Computed values

* Cs₂Se₂S (space group No. 26): r²SCAN density 4.04 g/cm³, energy above competing phases 0 meV/atom, cohesive energy 2.87 eV/atom
* Tl₂Ni₂O₇ (thallium nickel oxide) (space group No. 227), temperature: 900, doping: 19: scattering in proportion to the density of states in r2SCAN+U with spin-orbit coupling Seebeck coefficient with 10¹⁹ electrons per cm³ at 900 K, with scattering in proportion to the density of states -610 μV/K, Seebeck coefficient with 10¹⁹ holes per cm³ at 900 K, with scattering in proportion to the density of states 585 μV/K
* HgSn2Ge4SiAs2 (space group I-4m2): r2SCAN, with independent particles film's extinction coefficient k at 365 nm 2.30, film's refractive index n at 365 nm 3.80
* Li₂AuAlAs₂ (lithium gold aluminum arsenide) (space group No. 33): HSE net moment 0.00 μB/atom
* zeta-V₂O₅ (space group No. 12): r2SCAN+U volume 12.5 Å³/atom; vs measured: V2O5 (Pmmn): volume 12.80 Å³/atom (292 K, diffraction)
* SnGe2O6 (space group P42/mnm): HSE computed least direct gap 3.21 eV
* Na3Al3Te2O12 (space group Ia-3d): r²SCAN bulk modulus 124 GPa
* VWCl₆ (vanadium tungsten chloride) (space group No. 162): r2SCAN+U+rVV10 volume 24.6 Å³/atom
* Bi2CrRhO6 (space group R3): r2SCAN+U energy of formation -1.49 eV/atom
* wurtzite AlAs (space group No. 186), (10-10) face: r²SCAN surface energy 0.76 J/m2
* Zr₅CoSb₃ (zirconium cobalt antimonide) (space group No. 193), (0001) face, spin polarization neglected: GGA-PBEsol work function 3.42 eV
* Li₂TiOF₄ (space group No. 62): r2SCAN+rVV10 net moment 0.00 μB/atom
* LaPrTe₂ (lanthanum praseodymium telluride) (space group No. 166): r2SCAN+rVV10, from the optical spectrum plasma energy of the free electrons 4.91 eV
* LiNbWO₆ (lithium niobium tungsten oxide) (space group No. 146): r2SCANh energy of formation -2.50 eV/atom
* InGa2N3 (space group Cc): r²SCAN volume 12.7 Å³/atom
* W₂Si₃P₆Se (space group No. 156): rev-vdW-DF2 density 5.26 g/cm³, energy above competing phases 14 meV/atom
* Cs₂BaCdBi₂ intermetallic (space group No. 26): r2SCAN+rVV10 density 6.31 g/cm³, energy above competing phases -15 meV/atom, cohesive energy 2.40 eV/atom
* Mg₃P₁₆Te₃ (space group No. 31): r2SCAN+rVV10 computed Kane energy of the transition across the least direct gap 1.33 eV
* CaGe₂As₂ (space group No. 166): r2SCAN+rVV10 net moment 0.00 μB/atom
* Cs2In2TeS3 (space group C2/c): HSE computed band gap 2.42 eV
* ZnBe₂Te₃ (zinc beryllium telluride) (space group No. 156), temperature: 300: Boltzmann equation in PET-MAD, on a structure that the potential relaxed and DFT didn't share of the lattice thermal conductivity that is tunnelling between modes at 300 K by the Boltzmann equation in a learned potential 0.31 %, share of the heat-carrying phonons' scattering that is by four-phonon collisions at 300 K by the Boltzmann equation in a learned potential 11.0 %, free path beyond which half of the heat is carried at 300 K by the Boltzmann equation in a learned potential 189.5 nm, lattice thermal conductivity along a at 300 K by the Boltzmann equation in a learned potential 26.78 W/(m K), lattice thermal conductivity along b at 300 K by the Boltzmann equation in a learned potential 26.78 W/(m K), lattice thermal conductivity along c at 300 K by the Boltzmann equation in a learned potential 19.58 W/(m K)
* Ba₂TaO₄ (barium tantalum oxide) (space group No. 139): r²SCAN density 7.70 g/cm³, cohesive energy 6.39 eV/atom, states at Fermi level 0.29 per eV per atom
* RhTiSbO₆ (space group No. 102), temperature: 300: Boltzmann equation in r2SCAN mean lattice thermal conductivity at 300 K by the Boltzmann equation in r2SCAN 20.43 W/(m K), lattice thermal conductivity in its worst direction at 300 K by the Boltzmann equation in r2SCAN 19.90 W/(m K), ratio of the best direction's lattice thermal conductivity to the worst's at 300 K by the Boltzmann equation in r2SCAN 1.08, mean width of the phonons, as a share of their frequency, at 300 K by the Boltzmann equation in r2SCAN 0.97 %, share of the lattice thermal conductivity that is tunnelling between modes at 300 K by the Boltzmann equation in r2SCAN 2.03 %
* CaAuO₂ (calcium gold oxide) (space group No. 64): r²SCAN density 7.92 g/cm³, energy above competing phases 83 meV/atom, cohesive energy 4.51 eV/atom